We ran DFT-PBEsol on AuCuTi [#107] and found that its ρ is 11.59 g/cm^3, its average nearest-neighbor distance is 2.675 angstrom, its length of lattice vector a is 3.278 angstrom, its c is 8.222 angstrom and its average nearest-neighbor distance at the 14-coordinate Cu site is 2.862 angstrom. We ran r2SCAN+D3(BJ) on TiZrHfTe<sub>5</sub>S [#1] and found that its mean interatomic distance between tellurium and its 3 nearest neighbouring atoms is 2.855 angstrom. When TiScGe [#129] is calculated with PBEsol+DMFT, the maximum dynamically screened moment of a d shell in the paramagnetic state is 0.293 μ_B, the largest unscreened (instantaneous) d-shell local moment is 1.662 μ_B and the mass enhancement factor is 1.216. When B3NP2 [Imm2] is calculated with PBEsol on HSE06 bands + SOC, the directionally averaged electron mobility at 300 K is 502.8 cm²/Vs, the electron mobility along the stress direction at 300 K is 831.5 cm²/Vs, the electron mobility μ<sub>e</sub> at 300 K averaged over directions normal to the stress axis is 338.5 cm²/Vs and the hole mobility along the stress direction at 300 K is 200.9 cm²/Vs. We ran RS-DDH on ordered Hf<sub>0.75</sub>Ti<sub>0.25</sub>O<sub>2</sub> [#12] and found that its calculated energy gap is 4.50 eV. We ran DFT-r2SCAN on Al<sub>4</sub>Ga<sub>3</sub>Ba [#123] and found that its enthalpy of formation is -0.26 eV/atom. We ran HISS+SOC on TiWNbC<sub>3</sub> [#156] and found that its mean density of states in a window of roughly ±0.2 eV centred on E<sub>F</sub> is 0.290 states/eV per atom. We ran SOGGA11 on Ni4LiSb [C2/m] and found that its enthalpy of formation is -0.28 eV/atom. We ran DFT-PBEsol on IrSrSi [#129] and found that its V/N is 23.1 Å^3/atom. We ran PET-MAD-S 1.6+D3(BJ) (machine-learned potential) on ZnHgCd<sub>2</sub>S<sub>4</sub> [#156] and found that its elastic tensor component C<sub>44</sub> is 14.21 GPa, its Poisson's ratio (Voigt–Reuss–Hill average) is 0.380, its isotropic aggregate V<sub>P</sub> is 3.972 km s⁻¹, its transverse sound velocity v<sub>t</sub> of the polycrystalline aggregate is 1.746 km s⁻¹ and its Debye temperature from elastic wave velocities is 204.4 K. When Ga<sub>5</sub>P<sub>2</sub>As<sub>2</sub>Sb [#119] is calculated with DFT-PBEsol, the m<sub>e</sub>* is 0.05 mₑ. We ran TASK on VLaNaO<sub>4</sub> [#129] (remark: not the ground state) and found that its net magnetic moment μ is 0.14 μB per atom. We ran HSEsol on Zn<sub>2</sub>Hg<sub>2</sub>PbSe<sub>5</sub> [#119] and found that its m<sub>e</sub>* is 0.15 mₑ. We ran HSEsol on BaSiSe3 [C2/m] and found that its m<sub>e</sub>* is 0.66 mₑ. We ran SevenNet-0 (machine-learned potential) on CsRb2SbF6 [R3] and found that its lowest zone-centre optic mode frequency (negative when imaginary) is 57.31 cm^-1. We ran optB88-vdW on zinc-blende boron phosphide [#216] (-0.8% [001] uniaxial strain) (remark: without LO-TO splitting) and found that its highest phonon wavenumber at q = 0 (without LO–TO splitting) is 812 cm^-1. In the lab, unstrained BP (zinc blende, F-43m) shows a highest zone-centre phonon of 794 cm⁻¹ (300 K, Raman scattering).